Computed values

| Crystal | Space group | Case | Functional | Remark | Result | experiment |
|---|---|---|---|---|---|---|
| MgYHgTl | F-43m | - | SevenNet-0 (machine-learned potential) | - | bulk elastic modulus 51 GPa | - |
| orthorhombic Pb₄Ca₂TeSe₃S₂ | Pmm2 | - | PBEsol | - | threshold energy for strong absorption (10 per micrometer) 1.636 eV; R(589 nm) 44.49 %; real refractive index (589 nm) 4.647; k at 589 nm 1.263; real refractive index (193 nm) 0.912; k at 193 nm 1.993 | - |
| trigonal ordered GeS₀.₅Se₀.₅ | P3m1 | Bi_{Se}, 1 in 9 | vdW-DF-C09 | doubtful: it includes the strain energy of another functional's geometry | ΔE_sub 1.50 eV | - |
| 2H-MoTe2 | P63/mmc | Y substituting for Mo, 1 in 8 | LDA | doubtful: it includes the strain energy of another functional's geometry | ΔE_sub -0.19 eV | - |
| NaBa2RuO6 | Fm-3m | (110) surface, 11.6 Å film | r2SCAN | - | γ_surf 0.71 J m⁻² | - |
| hexagonal Ga₃Ba₂Si | P6̄m2 | Cu_{Si}, 1 in 4 | HSE06 | - | ΔE_sub 0.60 eV | - |
| hexagonal AuLaAs | P6₃/mmc | - | N12 | - | calculated VBM–CBM gap 0.00 eV | - |
| orthorhombic Hg₃Cd₂S₃Se₂(010) slab | Imm2 | 8.5 Å film | SOGGA | - | ionisation energy 5.45 eV | - |
| triclinic NiY₆Br₁₀(010) slab | P1̄ | 8.1 Å film | r2SCAN | - | γ_surf 0.12 J m⁻² | - |
| monoclinic MgCaF₄(001) slab | C2/c | 7.8 Å film | HSE06 | - | electron affinity χ 1.07 eV | - |
| hexagonal SnInAu | P6₃mc | - | r2SCAN | - | a-axis length 4.538 Å; c-axis lattice parameter 8.187 Å | - |
| orthorhombic Bi₂O₂S(001) slab | Pnnm | 7.6 Å film | PBEsol | - | calculated minimum direct band gap 1.762 eV | - |
| rhombohedral WCa₃O₆ | R3̄ | - | HSE06 | - | formation energy from the elements -2.89 eV/atom | WCa3O6 (P21/c): formation enthalpy -2930 kJ/mol, or -3.04 eV/atom (298 K, thermochemical tables) |
| tetragonal Zn₄Ni₅Ir(101) slab | P4/mmm | 10.4 Å film | MACE-MPA-0 (machine-learned potential) | - | γ_surf 1.85 J m⁻² | - |
| orthorhombic B₅PAs₂Sb₂ | Imm2 | - | r2SCAN | - | V/N 14.9 Å^3/atom | - |
| tetragonal Ti₂Ba₃S₇ | I4/mmm | P_{S} (site 3 of 3), 1 in 14 | r2SCAN | - | a-axis length 4.801 Å; c-axis lattice parameter 25.38 Å; mean dopant-site bond length (CN = 2) 2.372 Å; lattice volume change on a per-atom basis 0.355 % | - |
| cubic GaRh₇ | Fm3̄m | Sn_{Ga}, 1 in 4 | r2SCAN | - | ΔE_sub 0.36 eV | - |
| Sr2Cu4ZnSi3 | C222 | As substituting for Si (4-fold site), 1 in 9 | PBEsol | - | density of states N(E) averaged over approximately EF ± 0.4 eV 0.410 states/eV per atom | - |
| monoclinic NiPdY₄(001) slab | C2/c | 5.1 Å film | GAM | doubtful: it includes the strain energy of another functional's geometry | γ_surf 1.18 J m⁻² | - |
| tetragonal Zn₄Ag(110) slab | I4/m | 8.7 Å film | PBEsol | doubtful | density of states N(E) averaged over approximately EF ± 0.2 eV 0.275 states/eV per atom | - |
| orthorhombic Sn₂Pb₂SeS₃ | Cmmm | - | r2SCAN+rVV10 | - | calculated VBM–CBM gap 0.00 eV | - |
| monoclinic Mo₂Ti₂NbS₁₀ | Cm | sheet, 2 layers | r2SCAN+D3(BJ)-ATM | - | work function φ 6.21 eV | - |
| tetragonal CsIF(101) slab | I4/mmm | 8.5 Å film | optB86b-vdW | doubtful: it includes the strain energy of another functional's geometry | γ_surf 0.25 J m⁻² | - |
| ordered In₀.₂₅Ga₀.₇₅Se | - | neutral v_{Ga} (site 1 of 3) in a sheet, 32-atom cell | r2SCAN | doubtful | work function φ 5.89 eV | - |
| Zn2OS | I-42d | (110) surface, 8.7 Å film | rMS-RPBEl | - | electron affinity χ 3.84 eV | - |
| rhombohedral ordered Rb₀.₈K₀.₂H(112̄0) slab | R3̄m | 4.1 Å film | r2SCAN | - | ionisation energy 3.49 eV | - |
| trigonal GaBAs₂ | P3m1 | Si_{As} (site 3 of 6), 1 in 24 | HSE06 | doubtful | calculated largest gap near EF 1.015 eV | - |
| BaMgAg | I4/mmm | (100) surface, 9.4 Å film | HSE06 | - | work function φ 2.62 eV | - |
| hexagonal CoSr₃C₃N₃(0001) slab | P6₃/m | 10.7 Å film | HSE06 | - | calculated minimum direct band gap 0.983 eV | - |
| hexagonal Al₂InP₂As | P6₃mc | - | r2SCAN | - | electron effective mass 0.32 m0 | - |
| PtPd3 | P-6m2 | (11-20) surface, 4.1 Å film | EAM (force field) | - | γ_surf 2.08 J m⁻² | - |
| SnSi2Ge3 | P21 | - | HSE06 | - | calculated largest gap near EF 0.978 eV; calculated HOMO-LUMO gap 0.978 eV | - |